Simulation summary

A 2D form of ordered WS1.5Se0.5 was studied in optB88-vdW, where its theoretical band gap equals 1.89 eV.
ordered BaZr0.5Ti0.5O3 (Fm-3m) (under 10 GPa pressure) was studied in revPBE, where its theoretical band gap equals 2.50 eV. Experimentally, BaZr0.5Ti0.5O3 (alloy, Pm-3m) at ambient pressure has a band gap of 3.3 eV (diffuse reflectance).